## BeGeAs2 [R3m], (11-20) surface, 7.7 Å film
PBE results
computed minimum vertical band gap: 0.633 eV

## In2GaSb3 [I-4m2], (100)-oriented surface, 9.0 Å film
r2SCAN+D4 results
computed minimum vertical band gap: 0.731 eV

## Mg2ZnO3 [P2_1/m], (100)-oriented surface, 5.1 Å film
HSE06@PBE results
computed minimum vertical band gap: 2.625 eV

## MgCd2Te3 [Imm2], (010) surface, 20.6 Å film
HSE06@PBE results
computed minimum vertical band gap: 2.237 eV

## BAl2P2As [Imm2], (100)-oriented surface, 3.7 Å film
PBE0@PBE results
computed minimum vertical band gap: 3.508 eV

## MgZnO2 [P3m1], (11-20) surface, 8.2 Å film
HSE06@PBE results
computed minimum vertical band gap: 3.910 eV
experiment: MgZnO2 (alloy, P63mc): band gap = 4.5 eV (film)

## wurtzite CdS [P63mc], (10-10) surface, 10.7 Å film
PBE0@PBE results
computed minimum vertical band gap: 3.089 eV
experiment: bulk CdS (P63mc): band gap = 2.58 eV (at 1.3 K)

## ZrHfO4 [Pmmn]
HSE06@PBE results
computed minimum vertical band gap: 6.281 eV

## HfTiO4 [P2_1/m], (010)-oriented surface, 5.5 Å film
HSE06 results
computed minimum vertical band gap: 5.332 eV

## CuTaS3 [Pnma], (001) surface, 5.8 Å film
HSE06 results
computed minimum vertical band gap: 1.296 eV
experiment: bulk CuTaS3 (Pnma): band gap = 1.24 eV (photoluminescence)

## ScGaO3 [C2/m], (100)-oriented surface, 12.7 Å film
PBE results
computed minimum vertical band gap: 3.401 eV

## CdZnTe2 [P3m1], (11-20) surface, 8.8 Å film
GLLB-SC results
computed minimum vertical band gap: 3.095 eV